| Formula | Space group | System | lab value | Functional | Result |
|---|---|---|---|---|---|
| Cr3Mn2 | I4/mmm | (105) surface | - | r2SCAN+rVV10 | work function 4.81 eV |
| layered Li2MnO3 | C2/m | - | formation enthalpy -1230 kJ/mol (powder, quoted experimental value) | r2SCAN+U | energy of formation -2.20 eV/atom |
| Fe$_{2}$HfO$_{5}$ (iron hafnium oxide) | Cmcm, #63 | - | - | DFT-r2SCAN | volume 12.2 Å³/atom |
| CaFe2ScN3 | Pmmm | - | - | DFT-r2SCAN | volume 12.6 Å³/atom |
| BiRuSiO$_{5}$ | C2/c, #15 | - | - | DFT-r2SCAN | energy of formation -1.79 eV/atom |
| FeSi3P5 | P1 | - | - | r2SCAN+rVV10 | density 3.45 g/cm³; energy above competing phases 64 meV/atom; cohesive energy 4.34 eV/atom |
| CaMn2GeN4 | P1 | - | - | DFT-r2SCAN | density 5.11 g/cm³; energy above competing phases 71 meV/atom; cohesive energy 4.57 eV/atom; states at Fermi level 0.13 per eV per atom |
| CuCoSe$_{2}$ (copper cobalt selenide) | P$\bar{4}$2m, #111 | (111) face | - | DFT-r2SCAN | surface energy 0.41 J/m2 |
| HgZn$_{2}$O$_{3}$ (mercury zinc oxide) | C2/c, #15 | - | - | r2SCAN+rVV10 | net moment 0.00 μB/atom |
| Ti3VB4 | Pm | - | - | DFT-PBEsol | net moment 0.00 μB/atom |
| ZnNiGeO4 | Imma | - | - | r2SCAN+U | energy of formation -1.72 eV/atom |
| Bi$_{2}$GeSe$_{4}$ | R$\bar{3}$m, #166 | - | - | G₀W₀@HSE06 with spin-orbit coupling | inversion energy by G0W0 (negative if inverted) 0.42 eV; margin of the class by G0W0 0.42 eV |